Simulation summary

With PBE+D3(BJ), we obtain for 2H-VS₂ a unit cell dimension a of 3.143 Å, a cell length c of 11.58 Å, a crystal density of 3.858 g/cc, a mean nearest-neighbour (NN) spacing of 2.345 Å and an average spacing between adjacent layers of 5.788 Å.
With r²SCAN+rVV10, we obtain for the (112̄0) face of Al₆CuNi₂Pt (space group P3m1, no. 156) (6.1 Å thick) (remark: doubtful) an average DOS within approximately ±0.2 eV of the Fermi level of 0.406 states/eV per atom.
With vdW-DF-cx, we obtain for a two-dimensional structure of WSSe (space group P3̄m1, no. 164) (4-layer stack) a calculated lowest direct bandgap of 1.739 eV. Measurements on WSSe (alloy, P63/mmc) find an optical gap of 1.77 eV (1 layer, micro-photoluminescence peak).
Calculations on Ta₂MgO₆ (space group P4₂/mnm, no. 136) with PBE0@PBE yield a calculated largest energy gap near the Fermi level of 5.436 eV and a calculated highest occupied to lowest unoccupied eigenvalue gap of 5.436 eV. When it is measured, the optical gap is 4.28 eV (at an unstated temperature, from the absorption edge in transmission, on a single crystal).
Calculations on the (112̄0) face of WC-type NbN (8.8 Å thick) with rev-vdW-DF2 yield an average DOS within approximately ±0.2 eV of the Fermi level of 0.549 states/eV per atom.
Calculations on a neutral O vacancy (next to 2 Nb) in NbTiPb₂O₆ (space group P4/mmm, no. 123) (30-atom simulation cell, with respect to the elemental phases) with SevenNet-l3i5 (machine-learned potential) yield a defect formation energy of 5.02 eV.
With DFT (PBE), we obtain for the (001) surface of BaSi (space group Cmcm) (6.2 Å film) a mean nearest-neighbour (NN) spacing of 2.882 Å, a vertical distance between the film's topmost and bottommost nuclei of 4.687 Å and a minimum nearest-neighbour distance of 2.377 Å.
Calculations on MoTaCN (space group P3m1, no. 156) with DFT (LDA) yield an average DOS within approximately ±0.4 eV of the Fermi level of 0.319 states/eV per atom.
Calculations on MoSeTe (space group P63mc) with DFT (PBE) yield an orientationally averaged effective hole mass (harmonic average) of 1.171 m_0.
With r²SCAN+D4, we obtain for a neutral Bi vacancy (site 1 of 3) in BiTe (space group P3̄m1, no. 164) (supercell of 36 atoms) (remark: doubtful: the moment doesn't fit the electron count, so bands are partly filled on this k-mesh) a total spin magnetic moment of the cell of 1.362 μB and a max. atomic spin moment ms of 0.185 μB.
With DFT (r2SCAN), we obtain for Ni₄PtCo₂ (space group C2/m, no. 12) a net spin moment of 0.98 μB per atom.
Calculations on Ni₃Fe₂Mn (space group P2/m, no. 10) with PET-OMat-S (machine-learned potential) yield a bulk modulus B of 119 GPa.
Calculations on Al₆As₂PSb₃ (space group Cm, no. 8) with DFT (PBE) (remark: doubtful: it includes the strain energy of another functional's geometry) yield a ΔHf of -0.30 eV/atom.
With MACE-MPA-0 (machine-learned potential), we obtain for C substituting for B in Mn2AlB2 MAB phase (space group Cmmm) (1 in 10) a substitution energy E_sub of 1.74 eV.
Calculations on the (1 0 0) face of NbTiO₄ (space group I4̄m2, no. 119) (7.9 Å thick) with DFT (PBE) (remark: doubtful) yield an average DOS within approximately ±0.2 eV of the Fermi level of 0.285 states/eV per atom.
With DFT (LDA), we obtain for the (0 1 0) face of strontianite (SrCO₃) (space group Pnma, no. 62) (10.3 Å thick) an E_vac − E_CBM of 2.57 eV.
Calculations on a neutral Se-on-S antisite defect in ZnHgSSe (space group R3m, no. 160) (28-atom simulation cell, with respect to the elemental phases) with DFT (PBE) yield a defect formation energy of 0.07 eV.
With HSE06+D3(BJ), we obtain for a (001)-cut slab of SnO₂ (roughly 8 Å in thickness, outermost O sites occupied by Se) a calculated energy gap of 1.38 eV.
Calculations on a neutral Ag-on-Tc antisite defect in TcAgO₄ (space group I4₁/a, no. 88) (24-atom simulation cell, with respect to the elemental phases) with DFT (LDA) yield a defect formation energy of 10.00 eV.
With DFT (PBE), we obtain for the (1 1 0) face of NiSi (space group Pmmn, no. 59) (8.9 Å thick) an average DOS within approximately ±0.2 eV of the Fermi level of 0.261 states/eV per atom.
Calculations on the (0001) surface of NbCo3 (space group P63/mmc) (6.2 Å film) with DFT (PBEsol) yield an average DOS within approximately ±0.2 eV of the Fermi level of 1.895 states/eV per atom.
With vdW-DF-cx, we obtain for the (0 0 1) face of diamond cubic Si (space group Fd3̄m, no. 227) (8.2-Å-thick slab passivated with hydrogen) an ionization potential (IP) of 5.20 eV.
With PET-OMat-S (machine-learned potential), we obtain for the (1 1 0) face of cubic ZnSe (10.0 Å thick) a surface formation energy of 0.31 J m⁻². Experiment gives it a surface energy of 0.6 J/m² ((110) face, fracture energy, fracture experiments).
Calculations on the (010) surface of GeSiO4 (space group Cc) (13.3 Å film) with DFT (PBE) yield a mean nearest-neighbour (NN) spacing of 1.633 Å, a vertical distance between the film's topmost and bottommost nuclei of 12.45 Å and a minimum nearest-neighbour distance of 1.552 Å.